Simulation summary

Crystal & Symmetry & Method & Remark & Mean atomic volume [Å³/atom] & expt. \\
\hline
orthorhombic Co4Nb5Ni2Ti & #44 & PET-OMat-S (machine-learned potential) & - & 14.2 & - \\
cubic AlFeMnMo & #216 & MACE-MPA-0 (machine-learned potential) & - & 12.7 & - \\
monoclinic IMgSbSe2 & #12 & MACE-MPA-0 (machine-learned potential) & - & 28.9 & - \\
reidite (zirconium orthosilicate) & #88 & r²SCAN & - & 9.9 & volume = 10.09 Å³/atom (diffraction) \\
orthorhombic AgAu2CuSn2 & #71 & rev-vdW-DF2 & doubtful: it relaxed to a cell whose proportions differ from the given one's by over 8% & 20.1 & - \\
orthorhombic AgCu4Ni3 & #25 & HSE06 & doubtful & 12.8 & - \\
Al2C & P63/mmc & PET-OMAD-S (machine-learned potential) & - & 13.1 & - \\
monoclinic Au2Ca3In8Ir2Sr & #8 & r²SCAN & - & 23.5 & - \\